{"formula": "RuVCoGa", "sg": "F-43m", "xc": "MACE-MPA-0 (machine-learned potential)", "longitudinal speed of sound in a polycrystal [km/s]": 5.932, "transverse speed of sound in a polycrystal [km/s]": 2.982, "elastic Debye temperature [K]": 425.2}
{"formula": "Ta2Ir", "sg": "I4/mmm, no. 139", "case": "under uniaxial strain of +1% in the [001] direction", "xc": "hybrid DFT (HSE06)", "density of states within about 0.2 eV of the Fermi level [states/eV per atom]": 0.759, "mean Fermi velocity [10⁵ m/s]": 4.715}
{"formula": "Cu4CdHgCl8", "sg": "Amm2, no. 38", "xc": "GFN1-xTB (tight binding)", "remark": "without LO-TO splitting", "highest zone-center phonon frequency [cm-1]": 259}
{"formula": "NiPd4In", "sg": "Cmmm, no. 65", "case": "pressurized to 3 GPa", "xc": "hybrid DFT (HSE06)", "net magnetic moment [μB/atom]": 0.2}
{"formula": "MgZn4SSe4", "sg": "R3m, no. 160", "case": "biaxial ε∥ = -0.75%, (10-10) plane", "xc": "DFT (PBEsol)", "mean electron effective mass [m_e]": 0.12}
{"formula": "HfSn2Te6", "sg": "C2/m", "case": "-1.5% uniaxial strain along [001]", "xc": "DFT (LDA)", "remark": "doubtful", "density of states within about 0.2 eV of the Fermi level [states/eV per atom]": 0.552}
{"formula": "Sc2In2P3F3", "sg": "C2, no. 5", "case": "under uniaxial strain of -3% in the [010] direction", "xc": "DFT (PBEsol)", "mean electron effective mass [m_e]": 0.20}
{"formula": "Ti2Co3Zn", "sg": "P-3m1, no. 164", "xc": "SevenNet-0 (machine-learned potential)", "remark": "without LO-TO splitting", "highest zone-center phonon frequency [cm-1]": 234}
{"formula": "Ca2TeF2", "sg": "P-3m1, no. 164", "xc": "DFT (PBEsol)", "mean electron effective mass [m_e]": 0.53}
{"formula": "MgTa4InC2", "sg": "P-6m2, no. 187", "case": "in the MgZr4InC2 lattice", "xc": "vdW-DF-cx", "density of states within about 0.2 eV of the Fermi level [states/eV per atom]": 0.478}
{"formula": "Mg3PtPd8", "sg": "R-3m, no. 166", "xc": "DFT (r2SCAN)", "elastic constant C33 [GPa]": 234.6, "elastic constant C44 [GPa]": 14.01, "Poisson's ratio (Hill average)": 0.396, "longitudinal speed of sound in a polycrystal [km/s]": 4.451, "transverse speed of sound in a polycrystal [km/s]": 1.845, "elastic Debye temperature [K]": 241.9}
{"formula": "SnSb3", "sg": "R-3m", "case": "-2% uniaxial strain along [11-20]", "xc": "SevenNet-l3i5 (machine-learned potential)", "volume [Å³/atom]": 32}
{"formula": "niobium trisulfide-I", "case": "biaxial ε∥ = -1.6%, (001) plane", "xc": "r2SCAN+D3(BJ)", "calculated band gap [eV]": 0.4, "experiment": "unstrained NbS3 (P-1): band gap = 1.0 eV (photoconduction edge)"}
{"formula": "NpNi2", "sg": "R-3m, no. 166", "xc": "DFT (LDA)", "volume [Å³/atom]": 13, "experiment": "NpNi2 (Fd-3m): volume = 14.90 Å³/atom (diffraction)"}
{"formula": "Pu4As3P", "sg": "Pm-3m, no. 221", "case": "biaxial ε∥ = +1.5%, (001) plane", "xc": "optB86b-vdW+SOC", "density of states within about 0.2 eV of the Fermi level [states/eV per atom]": 3.224, "largest spin moment on one atom [μB]": 4.497, "largest orbital moment on one atom, in size [μB]": 2.947}
{"formula": "Au3AsSeS2", "sg": "Cm, no. 8", "xc": "DFT (LDA)", "calculated band gap [eV]": 0.0}
{"formula": "cristobalite-type germanium dioxide", "sg": "P41212, no. 92", "case": "ε_biax = +2.4% in the (100) plane, all other strains zero", "xc": "DFT (PBEsol)", "mean electron effective mass [m_e]": 0.46}
{"formula": "Al6Sn5", "sg": "R-3c, no. 167", "xc": "DFT (PBEsol)", "bulk modulus [GPa]": 55}
{"formula": "Eu4MgIn3", "sg": "R-3m", "case": "on the lattice of Ca4MgIn3", "xc": "PET-OMat-S (machine-learned potential)", "shear modulus (Hill average) [GPa]": 17.18, "Young's modulus (Hill average) [GPa]": 45.10, "elastic constant C11 [GPa]": 80.24, "elastic constant C12 [GPa]": 25.82, "elastic constant C13 [GPa]": 14.06, "elastic constant C33 [GPa]": 92.71}
{"formula": "UFe2P2", "sg": "P4/nmm, no. 129", "xc": "DFT (LDA)", "volume [Å³/atom]": 13}
{"formula": "Nb2MnPt9", "sg": "P4/mmm", "xc": "PET-OMat-S (machine-learned potential)", "elastic constant C44 [GPa]": 110.9, "Poisson's ratio (Hill average)": 0.322, "longitudinal speed of sound in a polycrystal [km/s]": 4.437, "transverse speed of sound in a polycrystal [km/s]": 2.273, "elastic Debye temperature [K]": 302.1}
{"formula": "Sn3Ge2SiN8", "sg": "R3m, no. 160", "case": "under uniaxial strain of -0.5% in the [1-100] direction", "xc": "DFT (PBEsol)", "volume [Å³/atom]": 11}
{"formula": "HfTa3Nb2Ru6", "sg": "P4mm", "xc": "BEEF-vdW", "formation energy [eV/atom]": -0.4}
{"formula": "AgCu2PTe4", "sg": "P1, no. 1", "xc": "DFT (PBEsol)", "calculated band gap [eV]": 0.0}